1. Hf3ZrN2 (space group C2/m, #12), interstitial C: DFT (r2SCAN) binding energy for single-C insertion 1.84 eV, lattice volume expansion due to a single carbon interstitial 1.4 Å³, M_tot(host cell + one C atom) − M_tot(host cell) 0.00 μB
2. ThCr2Si2C (space group P4/mmm, #123), (100) surface: r2SCAN+rVV10 surface energy γ 2.10 J m-2
3. monazite-type NdAsO4, Mn substituting for As: the study of a defect in HSE06 (with r2SCAN's lattice and size correction) (remark: 4f levels left out) donor level below the CBM (HSE06) 4.97 eV, defect acceptor charge transition level (CTL) relative to EV from the HSE06 hybrid functional 3.11 eV, HSE06 depth of the defect's deepest level from the nearer band edge 3.11 eV
4. Gd8Al7MoO24 (space group P-1): DFT (r2SCAN) (remark: the magnetic order is undecided) maximum local magnetic moment 6.86 μB, volume magnetization μ0M 1.45 T, energy advantage of parallel spin alignment over the best alternative arrangement -16 meV per magnetic atom
5. Sc4Ir7Ga6 (space group Im-3m, #229): r2SCAN+rVV10 D_calc 12.04 g/cc, decomposition energy (negative if stable) 20 meV/atom, cohesive energy 6.00 eV/atom, DOS(EF) 0.36 per eV per atom
6. BaSn3O4 (space group P-62c, #190), start: r²SCAN: GW (G₀W₀@r2SCAN) calculated Eg 3.13 eV
7. PbHfS3 (space group Pnma, #62), (001) surface: r2SCAN+rVV10 surface energy γ 0.30 J m-2
8. rhombohedral Bi2Te3 (space group R-3m, #166): r2SCAN+rVV10 mean atomic volume 35.2 Å³/atom [lab value: volume = 33.95 Å³/atom (diffraction)]
9. Sc3AlO6 (space group Ia-3, #206): DFT (r2SCAN) modulus of elasticity in shear 94 GPa, elastic modulus 242 GPa
10. Zr2Se (space group P63/mmc, #194): r2SCAN+rVV10 mean atomic volume 21.7 Å³/atom [lab value: Zr2Se (Pnnm): volume = 19.91 Å³/atom (diffraction)]
11. Cs2W(O2)4 (space group P21/c, #14): r2SCAN+rVV10 (remark: or more) electron effective mass in the heaviest direction 50 mₑ, effective hole mass mh* along the direction of largest mass 50 mₑ
12. MgTi5Ga3 (space group P63/mcm, #193), (11-20) surface: DFT (r2SCAN) surface energy γ 1.87 J m-2
13. Mg4TcIn8Sn3As16 (space group I-4m2): r2SCAN+rVV10 net magnetization 0.00 μ_B/atom
14. CdSb4Se7 (space group C2/m, #12): the study of doping limits (r2SCAN+rVV10, against HSE06's band edges) n-type Fermi-level pinning position below the conduction band edge 0.31 eV
15. CePd3As2 (space group C2/m, #12): DFT (r2SCAN) (remark: the magnetic order is undecided) net magnetization 0.00 μ_B/atom
16. CrBe15Si16As32 (space group I-4): DFT (r2SCAN) mean atomic volume 19.1 Å³/atom